Simulation summary

Formula & Symmetry & Case & Theory & Remark & Average volume per atom [Å3/atom] & experiment \\
\hline
CoH$_{6}$NaPb & No. 216 & - & WC & - & 10.3 & - \\
AlAs$_{3}$In$_{5}$N$_{3}$ & No. 156 & - & DFT (r2SCAN) & - & 20.5 & - \\
Y4SbTe3S & Cm & - & SevenNet-l3i5 (machine-learned potential) & - & 30.9 & - \\
YLuLa2O6 & P-3m1 & - & DFT (r2SCAN) & - & 16.7 & - \\
AuIn$_{3}$Sc$_{2}$ & No. 156 & - & PET-MAD-S 1.6 (machine-learned potential) & - & 22.2 & - \\
ClF$_{4}$NO & No. 108 & under 1 GPa & HSE06+D3 & - & 13.7 & - \\
CuPt$_{2}$Zr & No. 139 & - & DFT (r2SCAN) & - & 15.7 & - \\
CN$_{5}$Zr$_{6}$ & No. 12 & ε_[010] = +2%, uniaxial & DFT (PBEsol) & - & 12.1 & - \\
BaO$_{6}$SrTi$_{2}$ & No. 123 & - & PET-MAD-S 1.6 (machine-learned potential) & - & 12.3 & - \\
F$_{6}$HPd & No. 12 & - & r2SCAN+D3(BJ) & doubtful & 11.5 & - \\
D019 Fe$_{3}$Ga & - & - & WC & - & 11.8 & Fe3Ga (Pm-3m): volume = 12.45 Å³/atom (diffraction) \\
RbIBr2 & R-3m & +2.4% uniaxial strain along [0001] & DFT (r2SCAN) & - & 54.6 & - \\
InO$_{4}$Ru & No. 14 & under biaxial strain of -1.5% in the (001) plane & DFT (r2SCAN) & - & 11.6 & - \\
BaSrAgSb & F-43m & - & hybrid DFT (HSE06) & - & 34.1 & - \\
Cd$_{2}$PbSe$_{4}$Zn & No. 1 & - & hybrid DFT (HSE06) & - & 28.2 & - \\
Cu$_{3}$SbTe$_{4}$ & No. 121 & under biaxial strain of +1% in the (001) plane & PET-OMat-S (machine-learned potential) & - & 28.7 & - \\